According to PET-MAD-S 1.6 (machine-learned potential), Ba2 F3 N3 Sn2 (#8) has a bulk elastic modulus of 76 GPa.

At the rev-vdW-DF2 level, Cr3 O12 W1 (#6) shows a computed Eg (direct) of 1.273 eV.

According to DFT (r2SCAN), Au2 Ba1 (#191) has an atomic volume of 28.8 Å³/atom. When it is measured, the volume is 27.44 Å³/atom (diffraction).

At the HSE06@PBE level, Ca2SnS4 (Ama2) (on the lattice of Sr2SnS4) shows a computed band gap of 3.28 eV. Measurements on unstrained Ca2SnS4 (orthorhombic) find a band gap of 2.32 eV.